According to r2SCAN with spin-orbit coupling, antimony selenoiodide (space group Pnma) has a VB-edge spin splitting Δv from r2SCAN of 0.000 meV, a valence-band-edge Rashba constant calculated with r²SCAN of 0.00 eV Å, a r²SCAN spin-splitting energy ΔE at the CBM of 0.000 meV, an αR (CBM, r2SCAN) of 0.00 eV Å and a ΔE_valley (VBM, r2SCAN) of 0.000 meV.
According to DFT (PBEsol), szomolnokite (FeSO4·H2O) (space group C2/c) has a maximum local magnetic moment of 3.31 Bohr magnetons, a saturation magnetisation μ_0M_s of 0.00 T and an E(lowest non-FM order) − E(FM) of -31 meV per magnetic atom.
According to r2SCAN+rVV10, Ba6(S3)(SH)2SF6 (space group P1) has a calculated band gap of 1.98 eV.
At the hybrid DFT (HSE06) level, RbLiCl2 (space group Cmcm) shows a calculated band gap of 6.55 eV.
At the DFT (PBE) level, NaNO3 (space group R3m) shows a volume per atom of 13.0 Å³ per atom. Experimentally, NaNO3 (R-3c) has a volume of 12.48 Å³/atom (293 K, diffraction).
At the DFT (r2SCAN) level, Er3Pd7P4 (space group C2/m) (remark: 4f moments left out) shows a net magnetization of 0.00 μB/atom.
At the DFT (r2SCAN) level, Mg2VPt3 (space group P4/mmm) shows a maximum local magnetic moment of 1.68 Bohr magnetons, a saturation magnetisation μ_0M_s of 0.00 T, an abs((N_↑ − N_↓)/(N_↑ + N_↓)) at EF of 0.0 % and an E(lowest non-FM order) − E(FM) of -69.9 meV per magnetic atom.
According to DFT (r2SCAN), RbAu3Se2 (space group P-3m1) has a net magnetization of 0.00 μB/atom.
At the DFT (r2SCAN) level, Mg5Ir2Pt (space group P4/mmm) shows a ΔHf of -0.46 eV per atom.
At the DFT (r2SCAN) level, Co2V3O5(OH)3 (space group R3) shows a calculated min. direct gap of 0.45 eV.
According to DFT (r2SCAN), CdI2-type TiCl2 (space group P-3m1) (start: r²SCAN) has a band gap of the r2SCAN starting point for G0W0 of 0.94 eV.
At the DFT (r2SCAN) level, LuAgCd (space group P-62m) shows a density of 10.03 g/cc, an energy above the lowest-energy combination of other phases of 8 meV per atom, a cohesive energy Ec of 3.05 eV per atom and a total density of states (TDOS) at EF of 0.64 per eV per atom.